Simulation summary

With rev-vdW-DF2, we obtain for Cu1 Mo1 P2 Se6 (C2) a highest spin magnetic moment among all atomic sites of 2.048 μB.

With DFT-r2SCAN, we obtain for Cs1 Ge1 S5 Ta1 (P$\bar{1}$) (+2.4% biaxial strain in the (001) plane) (remark: doubtful) an electron effective mass of 0.57 m₀.

Calculations on In2 O6 Sn1 Sr1 (R$\bar{3}$) (+0.5% biaxial strain in the (0001) plane) with DFT-HSE06 yield a calculated band gap of 3.88 eV.

With DFT-PBEsol, we obtain for B3 Ga2 N3 P2 (I$\bar{4}$m2) (at 9 GPa) (remark: doubtful) a near-Fermi-level density of states (DOS, window half-width ≈ 0.2 eV) of 0.236 states/eV per atom.

Calculations on LaSc2Si4 (Immm) (-1% biaxial strain in the (001) plane) with DFT-r2SCAN yield a length of lattice vector a of 3.795 angstrom, a b-axis length of 4.182 angstrom, a length of lattice vector c of 17.06 angstrom, a crystallographic density D$_x$ of 4.185 g/cm^3, an average nearest-neighbor distance of 2.584 angstrom and a shortest center-to-vertex distance in the Sc coordination polyhedron of 2.733 angstrom.

With PET-MAD-S 1.6 (machine-learned potential), we obtain for Cu5Sn (R32) (+0.75% shear strain between [1-100] and [0001]) a strain-induced change in total energy of 0.102 meV per atom and a shearing stress (τ) of 0.362 GPa.

With DFT-HSE06, we obtain for Ag2HgGeSOTe2 (P1) (-0.5% biaxial strain in the (001) plane) a calculated band gap of 0.31 eV.

Calculations on alpha-NbPd$_3$ (at 2 GPa) with DFT-PBEsol yield a calculated band gap of 0.00 eV.

With PET-OMAD-S (machine-learned potential), we obtain for Bi2In2Sb2Se9 (C2/m) (remark: doubtful: it includes the strain energy of another functional's geometry) a ΔH$_f$ of -0.37 eV/atom.

With DFT-HSE06, we obtain for B4 Bi1 P2 Sb1 (P3m1) (remark: doubtful: it includes the strain energy of another functional's geometry) a ΔH$_f$ of 0.27 eV/atom.

Calculations on Ba3 O6 W1 (Fm$\bar{3}$m) with DFT-r2SCAN (remark: doubtful) yield a m$_h$* (harmonic average over directions) of 2.564 m₀.

With HSE03, we obtain for Co2 Ni5 Sn1 (I4/mmm) (at 5 GPa) a near-Fermi-level density of states (DOS, window half-width ≈ 0.2 eV) of 0.397 states/eV per atom, a near-E$_F$ spin polarization of -38.12 % and a highest spin magnetic moment among all atomic sites of 2.237 μB.

Calculations on rock-salt NiO (spins ferromagnetic) with DFT (LDA) yield a near-Fermi-level density of states (DOS, window half-width ≈ 0.4 eV) of 1.002 states/eV per atom and a highest spin magnetic moment among all atomic sites of 0.000 μB. Experimentally, NiO (Fm-3m) has an ordered moment of 1.8 μB (for Ni, neutron diffraction).

Calculations on TaN (P63/mmc) (on the lattice of HfN) with DFT-r2SCAN yield a near-Fermi-level density of states (DOS, window half-width ≈ 0.2 eV) of 0.222 states/eV per atom.

With rev-vdW-DF2, we obtain for SnS2 (R-3m) (at 2 GPa) an electron effective mass of 0.37 m₀.

Calculations on andalusite (Al$_2$SiO$_5$) (+5.4% shear strain between [100] and [001]) with PET-MAD-S 1.6 (machine-learned potential) yield a strain-induced change in total energy of 7.764 meV per atom and a shearing stress (τ) of 4.296 GPa.

Calculations on W2Re2S5Te3 (P3m1) (-2% biaxial strain in the (0001) plane) with HSE06+D3(BJ) yield a near-Fermi-level density of states (DOS, window half-width ≈ 0.4 eV) of 0.249 states/eV per atom.

With optPBE-vdW, we obtain for Fe4 Mn5 Ni1 (P4/mmm) a near-Fermi-level density of states (DOS, window half-width ≈ 0.2 eV) of 1.143 states/eV per atom, a near-E$_F$ spin polarization of 50.51 % and a highest spin magnetic moment among all atomic sites of 2.947 μB.

With SevenNet-l3i5 (machine-learned potential), we obtain for Ta2WMoCo8 (P3m1) a K$_0$ of 253 GPa.

With r²SCAN+rVV10, we obtain for B1 S1 (Fmm2) (on the lattice of BSe) a m$_h$* (harmonic average over directions) of 1.082 m₀ and a median optical excitation energy of 6.888 eV. In the lab, unstrained B1 S1 (R-3m) shows a hole mass of 0.93 m_e (in the basal plane, 295 K, micro-ARPES).

With MACE-MPA-0 (machine-learned potential), we obtain for Ni6Al5Ga (Cmmm) a V/N of 12.1 A^3/atom.

With PBEsol+U, we obtain for Co1 F6 Ga1 (R$\bar{3}$) a magnetization M of 0.50 μB/atom.

Calculations on As1 B4 N1 P2 (P3m1) (at 10 GPa) with DFT-HSE06 yield a calculated band gap of 0.55 eV.

Calculations on MgCr5Se8 (F-43m) with PET-OMat-S (machine-learned potential) (remark: without LO-TO splitting) yield a maximum zone-center phonon frequency (no LO-TO splitting) of 287 cm-1.

With DFT-PBEsol, we obtain for Fe10 Ga5 Sn1 (Immm) a magnetization M of 1.23 μB/atom.

With rev-vdW-DF2, we obtain for Ge1 Se3 (P2$_1$/m) a near-Fermi-level density of states (DOS, window half-width ≈ 0.2 eV) of 0.053 states/eV per atom.

Calculations on tetragonal MgF$_2$ with rev-vdW-DF2 yield a calculated band gap of 7.11 eV. Experiment gives it a band gap of 12.0 eV.

Calculations on Mo1 Pt2 Te8 V1 (P2) with SevenNet-l3i5 (machine-learned potential) (remark: doubtful: it includes the strain energy of another functional's geometry) yield a ΔH$_f$ of -0.31 eV/atom.

Calculations on Al1 Hf1 Pd6 (Cmmm) (P4/mmm order) with DFT-HSE06 yield a near-Fermi-level density of states (DOS, window half-width ≈ 0.4 eV) of 0.245 states/eV per atom.

With DFT-PBEsol, we obtain for Al1 Ir3 (I4/mcm) (at 10 GPa) a reflectance (589 nm) of 57.36 %, an optical constant n at 589 nm of 3.831, an extinction coefficient k at 589 nm of 3.550, an optical constant n at 193 nm of 1.694 and an extinction coefficient k at 193 nm of 1.920.

With DFT-r2SCAN, we obtain for Ir1 La1 Lu5 Se2 (Amm2) a ΔH$_f$ of -0.94 eV/atom.

Calculations on Pd1 Sb2 U1 (P4/nmm) with DFT-HSE06 (remark: not the ground state) yield a near-Fermi-level density of states (DOS, window half-width ≈ 0.2 eV) of 0.340 states/eV per atom, a near-E$_F$ spin polarization of -14.09 % and a highest spin magnetic moment among all atomic sites of 2.085 μB.